- hexagonal GaY$_2$Al$_3$N$_6$ (P$\bar{6}$m2): LDA directional harmonic mean hole mass ⟨1/m$_h$*⟩⁻¹ 1.509 m_0
- rhombohedral Sn$_2$PbSrO$_6$ (R3), -0.8% uniaxial strain along [0001]: DD-r2SCANH+SOC computed E$_g$ 4.3 eV
- FePt (P4/nmm): AM05 net magnetization 1.5 μB/atom; vs measured: FePt (P4/mmm): net moment = 1.7 μB/atom
- InGa2AlSb4 (P-42m), +2% biaxial strain in the (001) plane: r2SCAN atomic volume 31 Å3/atom